First-principles data

DFT-PBEsol run on full-Heusler SnCo2Ti, (110) facet, 6.4 Å film finished: E_vac − E_F = 4.41 eV
hybrid DFT (HSE06) run on Mo3TaC4 (Pm-3m, cubic) finished: electronic density of states near the Fermi level (within about 0.4 eV) = 0.426 states/eV per atom
DFT-PBEsol run on t-HfO2 finished: cell volume per atom = 10.8 Å3/atom [experimental value: HfO2 (P21/c): volume 11.53 Å³/atom (diffraction)]
DFT (r2SCAN) run on GaInZnSe3Te (P1, triclinic), neutral In interstitial, 35-atom cell, from the pure elements finished: E_form = 2.24 eV
hybrid DFT (HSE06) run on GaNb4Sb2 (I4/mcm, tetragonal), (101) facet, 11.2 Å film (remark: doubtful: it includes the strain energy of another functional's geometry) finished: surface energy = 1.86 J m-2
DFT (r2SCAN) run on Cd7Se6Te (R3m, rhombohedral), Bi-for-Cd substitution (site 5 of 7), 1 in 21 finished: ΔE_sub = 2.24 eV
DFT (LDA) run on ZnV4GeC2 (P-6m2, hexagonal), (11-20) facet, 4.4 Å film finished: electronic density of states near the Fermi level (within about 0.2 eV) = 0.538 states/eV per atom
DFT-PBEsol run on Ta2AlScO8 (Cmmm, orthorhombic), (010) facet, 10.1 Å film finished: VBM depth below vacuum = 6.99 eV
HSE03 run on Ga3AuNi4 (P4/mmm, tetragonal) finished: electronic density of states near the Fermi level (within about 0.4 eV) = 0.379 states/eV per atom
hybrid DFT (HSE06) run on Nb2Ti2CN3 (C2/m, monoclinic), (010) facet, 6.1 Å film finished: electronic density of states near the Fermi level (within about 0.2 eV) = 0.295 states/eV per atom
DFT-PBEsol run on AlGa5P3Sb3 (Pmm2, orthorhombic), neutral antisite Al on the P sublattice (site 3 of 3), 24-atom cell, from the pure elements finished: E_form = 2.83 eV
LAK run on BaSrCo4P8 (P4/mmm) finished: electronic density of states near the Fermi level (within about 0.4 eV) = 0.532 states/eV per atom
optB88-vdW run on Nb6CP2 (C2/m, monoclinic), neutral Nb-site vacancy (14-fold site), 27-atom cell, from the pure elements (remark: doubtful: it includes the strain energy of another functional's geometry) finished: E_form = 3.08 eV
PET-OMAD-S (machine-learned potential) run on Zn4Ba3Si4 (Immm, orthorhombic), neutral Zn interstitial, 33-atom cell, from the pure elements finished: E_form = 1.27 eV
HISS run on Y2Sc2CdIn11 (Cm), close pair (remark: doubtful: it includes the strain energy of another functional's geometry) finished: E_int of the pair (< 0 for attraction) = -0.121 eV
DFT-PBEsol run on Sn2GeSi (P63mc), Bi substituting for Sn (next to 1 Ge and 3 Sn), 1 in 16 finished: electronic density of states near the Fermi level (within about 0.4 eV) = 0.299 states/eV per atom